Computed values

Task: estimate the r2SCAN result for the (001) surface of BaRhIn2 in Cmcm (8.0 Å film).
Answer: calculated band gap 0.00 eV

Q: What does r2SCAN give for a (010)-oriented ZrTi4Ir surface in C2/m, No. 12 (9.0 Å film)?
A: The calculated band gap is 0.00 eV.

Task: estimate the optB88-vdW result for a (010)-oriented Ta5Ru6Pt surface in Immm, No. 71 (10.2 Å film).
Answer: calculated band gap 0.00 eV

Task: estimate the HSE06 result for a (110)-oriented TaPd5Zn4 surface in P4/mmm, No. 123 (6.0 Å film).
Answer: calculated band gap 0.00 eV

Q: What does r²SCAN+D3(BJ)-ATM give for Rh2Ga2Ge in P-3m1, No. 164?
A: The calculated band gap is 0.00 eV.

Task: estimate the r²SCAN+SOC result for a (110)-oriented IrPdSi2 surface in P2_1/m, No. 11 (8.8 Å film).
Answer: calculated band gap 0.00 eV

Q: What does HSE06 give for a (110)-oriented Zr3Ti2Ag surface in P4/mmm, No. 123 (8.7 Å film)?
A: The calculated band gap is 0.00 eV.

Q: What does r²SCAN+D4 give for MgAgInTe3 in P1?
A: The calculated band gap is 0.78 eV.

Task: estimate the PBEsol result for a slab cut parallel to the (100) plane of Ti2ZnAl3 (about 8 Å thick (on the ordered crystal's own axes), with Ga for the outermost Al).
Answer: calculated band gap 0.00 eV

Task: estimate the LDA result for a (110)-oriented V2Sn surface in I4/mmm, No. 139 (6.9 Å film).
Answer: calculated band gap 0.00 eV

Task: estimate the r2SCAN result for Mg2GaGe in P21/m.
Answer: calculated band gap 0.00 eV

Q: What does PBEsol give for zirconium titanate in Cm, No. 8?
A: The calculated band gap is 2.94 eV.
In the lab, ZrTiO4 (alloy, Pbcn) shows a band gap of 3.65 eV (diffuse reflectance at room temperature).

Task: estimate the HSE06 result for the (110) surface of Ta5W4Ru in P4/mmm (6.8 Å film).
Answer: calculated band gap 0.00 eV

Task: estimate the HSE06 result for FrK2H3 in P-3m1.
Answer: calculated band gap 3.35 eV

Task: estimate the HISS result for a (110) film of SrCaAuAg (about 8 Å thick, with Hg for the outermost Ag).
Answer: calculated band gap 0.00 eV

Q: What does r2SCAN give for Cu4HfZrTe6 in Cm, No. 8?
A: The calculated band gap is 0.00 eV.